Task: estimate the a hybrid's calculation of manganese's light (HSE06 ΔSCF on r²SCAN+U's structure, scaled to measurement) result for Be₂MgO₈P₂ (space group P2₁/c).
Answer: Eem(Mn²⁺) 1.88 eV

Task: estimate the a hybrid's calculation of manganese's light (HSE06 ΔSCF on r²SCAN+U's structure, scaled to measurement) result for CaO₆SiTe (space group P6̄c2).
Answer: Eem(Mn²⁺) 2.19 eV

Task: estimate the a hybrid's calculation of manganese's light (HSE06 ΔSCF on r²SCAN+U's structure, scaled to measurement) result for Ca₂HfO₄ (space group Pbam).
Answer: Eem(Mn²⁺) 1.59 eV

Q: What does a hybrid's calculation of manganese's light (HSE06 ΔSCF on r²SCAN+U's structure, scaled to measurement) give for B₆CdO₁₈Sr₆Zr (space group R3̄)?
A: The Eem(Mn²⁺) is 2.14 eV.

Task: estimate the a hybrid's calculation of manganese's light (HSE06 ΔSCF on r²SCAN+U's structure, scaled to measurement) result for Al₁₄Mg₃O₂₄ (space group P3̄m1).
Answer: Eem(Mn²⁺) 2.34 eV

Q: What does a hybrid's calculation of manganese's light (HSE06 ΔSCF on r²SCAN+U's structure, scaled to measurement) give for portlandite calcium hydroxide?
A: The Eem(Mn²⁺) is 1.66 eV.

Task: estimate the a hybrid's calculation of manganese's light (HSE06 ΔSCF on r²SCAN+U's structure, scaled to measurement) result for Cs3ZnBr5 (space group I4/mcm).
Answer: Eem(Mn²⁺) 2.26 eV

Task: estimate the a hybrid's calculation of manganese's light (HSE06 ΔSCF on r²SCAN+U's structure, scaled to measurement) result for Mg27Te16Se7S4 (space group F-43m).
Answer: Eem(Mn²⁺) 1.71 eV

Q: What does a hybrid's calculation of manganese's light (HSE06 ΔSCF on r²SCAN+U's structure, scaled to measurement) give for MgScO(BO3) (space group Pnma)?
A: The Eem(Mn²⁺) is 1.76 eV.

Task: estimate the a hybrid's calculation of manganese's light (HSE06 ΔSCF on r²SCAN+U's structure, scaled to measurement) result for Mg3ZnO4 (space group P63/mmc).
Answer: Eem(Mn²⁺) 1.65 eV

Task: estimate the a hybrid's calculation of manganese's light (HSE06 ΔSCF on r²SCAN+U's structure, scaled to measurement) result for scheelite strontium tungstate (space group I4₁/a).
Answer: Eem(Mn²⁺) 2.34 eV

Q: What does a hybrid's calculation of manganese's light (HSE06 ΔSCF on r²SCAN+U's structure, scaled to measurement) give for Sr2Ca2Be3(SO4)F12 (space group P1)?
A: The Eem(Mn²⁺) is 2.47 eV.